DFT results

* Ge₅Si₃ (space group #156), +3.6% [11̄00] uniaxial strain: PET-MAD-S 1.6 (machine-learned potential) lowest Γ-point phonon frequency excluding acoustic modes (imaginary reported as negative) 53.82 1/cm
* Ge₂N₄Si (space group #9): r2SCAN static ε_r 10.2
* gallium aluminum arsenide (Ga₂AlAs₃) (space group #119): LDA formation energy per atom -0.39 eV per atom
* intermetallic MnCoNi₆ (space group #25): MEAM (force field) average volume per atom 11.2 Å³/atom
* magnesium metatitanate (space group #160): r2SCAN+rVV10 average volume per atom 11.6 Å³/atom; vs measured: MgTiO3 (R-3): volume = 10.26 Å³/atom (diffraction)
* scandium indium gallium oxide (Sc₂InGaO₆) (space group #146), -1.2% [112̄0] uniaxial strain: PBEsol (remark: doubtful) direction-averaged hole mass m_h (harmonic mean) 1.496 m0
* indium lithium manganese oxide (InLiMn₂O₄) (space group #25): PBEsol mean density of states in a window of roughly ±0.2 eV centred on E_F 0.142 states/eV per atom, spin polarization near E_F 49.08 %, maximum site-projected spin moment 4.408 Bohr magnetons
* Ge2Si (space group I-4m2), +1% biaxial strain in the (110) plane: r2SCAN perpendicular strain ε_⊥ along the (110) normal -0.695 %
* 1T-hafnium disulphide: PBE+D3(BJ) (remark: without LO-TO splitting) highest optical phonon frequency at Γ 331 1/cm; vs measured: highest zone-centre phonon = 338 cm⁻¹ (Raman at room temperature)
* mercury zinc sulfide (HgZnS₂) (space group #160), under biaxial strain of +3% in the (0001) plane, other dimensions fixed: LDA (remark: without LO-TO splitting) highest optical phonon frequency at Γ 317 1/cm
* AgCLiO₃ (space group #6): MACE-MPA-0 (machine-learned potential) (remark: without LO-TO splitting) highest optical phonon frequency at Γ 1493 1/cm
* lithium aluminum disulfide (space group #156): SevenNet-l3i5 (machine-learned potential) bulk modulus B_0 23 GPa